{"compound": "A15 Zr3Au", "method": "r2SCAN, from the Fermi surface", "mean free-carrier plasma frequency ω_pl [eV]": 3.65}
{"compound": "KScSe2", "space_group": "R-3m, #166", "method": "derived from perturbation theory for the dielectric response (r2SCAN)", "greatest of the three principal refractive indices": 2.55, "largest principal value of Z*(Sc) [e]": 4.40}
{"compound": "LiAs3O4Cl2", "space_group": "P1", "method": "HSE06", "calculated E_g (direct) [eV]": 4.22}
{"compound": "TlTaCl6", "space_group": "C2/c, #15", "method": "r2SCAN+rVV10", "net spin moment [μ_B/atom]": 0.00}
{"compound": "Cs2TlRhF6", "space_group": "Fm-3m, #225", "method": "r2SCAN", "heat of formation [eV/atom]": -2.42}
{"compound": "Sm2ZnGe2", "space_group": "P4/mbm, #127", "method": "a learned potential, quasi-harmonic to first order, on a structure that the potential relaxed and DFT didn't", "orientationally averaged coefficient of linear thermal expansion α at 300 K from a machine-learned interatomic potential [ppm/°C]": 17.5, "average Grüneisen parameter at 300 K from a machine-learning potential": 2.10, "MLIP-predicted isochoric thermal pressure coefficient at 300 K [MPa/K]": 3.83, "α_a(300 K) from a machine-learned interatomic potential [ppm/°C]": 26.6, "coefficient of thermal expansion in the b direction at 300 K calculated with a machine learning interatomic potential [ppm/°C]": 26.6, "axial thermal expansivity (1/c)(dc/dT) at 300 K from an ML potential [ppm/°C]": -0.8}
{"compound": "PbSb2S4", "space_group": "R-3m", "method": "rev-vdW-DF2", "net spin moment [μ_B/atom]": 0.00}
{"compound": "ScRh2In", "space_group": "P4/mmm, #123", "method": "r2SCAN", "electrical resistivity of a square nanowire 8 nm wide at 300 K (r2SCAN) [micro-ohm cm]": 24.7}
{"compound": "TlAsTe2", "space_group": "Cc, #9", "method": "HSE06", "calculated energy band gap [eV]": 1.31, "measured": "TlAsTe2 (amorphous): optical gap = 0.62 eV (300 K)"}
{"compound": "boron sulfide", "space_group": "P63/m, #176", "method": "r2SCAN+rVV10", "atomic volume [Å³ per atom]": 20.5, "measured": "B2S3 (P21/c): volume = 20.04 Å³/atom (diffraction)"}
{"compound": "PbNbS2", "space_group": "P63/mmc, #194", "method": "r2SCAN, for the best-conducting or the mean polarisation", "energy of the lowest-lying plasmon mode for the most conducting or the mean polarization [eV]": 8.92}
{"compound": "ScVN2", "space_group": "P63/mmc, #194", "method": "r2SCAN", "calculated energy band gap [eV]": 0.05}
{"compound": "pyrochlore yttrium dititanate", "method": "r2SCAN with independent particles and HSE06's gap, at 589 nm", "optical birefringence at λ = 589 nm (provided ħω is below the direct bandgap)": 0.000, "index of refraction at λ = 589 nm (if hν is below the direct bandgap)": 2.25}
{"compound": "half-Heusler MgAuSn", "space_group": "F-43m", "method": "PBEsol", "atomic volume [Å³ per atom]": 22.1, "measured": "volume = 21.95 Å³/atom (diffraction)"}
{"compound": "boron monosulfide", "space_group": "Pnnm, #58", "method": "r2SCAN+rVV10", "atomic volume [Å³ per atom]": 12.9}
{"compound": "HfAl4", "space_group": "I4/m, #87", "method": "r2SCAN", "atomic volume [Å³ per atom]": 17.0}
{"compound": "CaMg2Rh", "space_group": "Cmcm", "method": "r2SCAN", "solar absorptance of a flat surface [%]": 33, "Q_LSP (−ε′/ε″) at 633 nm": 0.68, "optical reflectance for 633 nm light [%]": 62, "visible light transmittance of a film 10 nm thick [%]": 34, "reflectance difference between polarizations at 633 nm [points]": 21, "ratio of the second-largest to the largest principal plasma energy": 0.85}
{"compound": "InGeI4F2", "space_group": "P3", "system": "element: Ge", "method": "r2SCAN, with a core hole", "mean Ge 3d5/2 BE (with core hole) [eV]": 30.95, "maximum Ge 3d5/2 BE difference between sites [eV]": 1.40}
{"compound": "Ba2BiN", "space_group": "Cmcm", "method": "r2SCAN+rVV10", "net spin moment [μ_B/atom]": 0.00}
{"compound": "Th2O2NF", "space_group": "R3m", "method": "HSE06", "atomic volume [Å³ per atom]": 14.9}
{"compound": "Zn3SiO5", "space_group": "R3m, #160", "method": "a calculation of effective masses (r2SCAN on HSE06's structure, without spin-orbit coupling)", "avg. m_h* [m_0]": 12.37, "electron density-of-states effective mass [m_0]": 0.42, "electron effective mass in the lightest direction [m_0]": 0.41, "maximum directional electron effective mass [m_0]": 0.47, "energy separation to the next conduction band at the CBM [eV]": 4.83, "valence-band DOS effective mass [m_0]": 27.02}
{"compound": "Ac2CdH2", "space_group": "I4/mmm", "system": "wavelength: 633, thickness: 10", "method": "r2SCAN, from the optical spectrum", "free-carrier plasma frequency ω_p [eV]": 3.85}
{"compound": "KWB3O8", "space_group": "P1, #1", "method": "at 0 K, r2SCAN", "maximum clamped Pockels coefficient r^S [pm/V]": 15.45, "largest product of refractive index cubed and clamped Pockels coefficient [pm/V]": 66.7, "n³r^S/ε in the optimum orientation (ε ∥ applied field) [pm/V]": 12.01}
{"compound": "Zr6RuSb2", "space_group": "P-62m, #189", "system": "wavelength: 633, thickness: 10", "method": "r2SCAN", "lowest plasma energy E_p over electric-field directions [eV]": 2.01, "ratio of the second-largest to the largest principal plasma energy": 0.46, "optical reflectance for 633 nm light [%]": 54, "Q_LSP (−ε′/ε″) at 633 nm": 0.00, "CIE L*": 77, "red–green coordinate a*": 0.00}
{"compound": "MoTeSe", "space_group": "P63mc, #186", "method": "r2SCAN, averaged at 300 K", "avg. m_h* [m_0]": 1.12}
{"compound": "Na2Cd2SnAs", "space_group": "P4mm, #99", "method": "phonons alone in r2SCAN, at 300 K", "r2SCAN electron mean free path at 300 K [nm]": 13.1}
{"compound": "mercuric bromide", "space_group": "Cmc21, #36", "method": "r2SCAN+D4", "net spin moment [μ_B/atom]": 0.00}
{"compound": "BaGaO(BO3)", "space_group": "P3, #143", "method": "PBEsol", "largest e_33 over all crystal orientations [C m⁻²]": 1.65, "d_33,max [pC/N]": 72.4, "maximum longitudinal piezoelectric voltage coefficient [mV m/N]": 370.2, "maximum shear piezoelectric coefficient [pC/N]": 65.9, "hydrostatic charge constant (d_h) [pC/N]": 50.0, "largest squared coupling factor of the longitudinal thickness mode [%]": 48.2}
{"compound": "Ti4NbN5", "space_group": "I4/m, #87", "method": "r2SCAN", "atomic volume [Å³ per atom]": 9.8}
{"compound": "Sn4O7", "space_group": "Pm, #6", "system": "no spin", "method": "r2SCAN+rVV10", "heat of formation [eV/atom]": -1.74}
{"compound": "KBa3Bi4O12", "space_group": "Im-3m, #229", "method": "r2SCAN", "net spin moment [μ_B/atom]": 0.00}
{"compound": "copper germanium sulfide", "space_group": "Cmc21, #36", "method": "r2SCAN", "calculated Kane parameter E_p for the transition across the lowest direct bandgap [eV]": 3.02}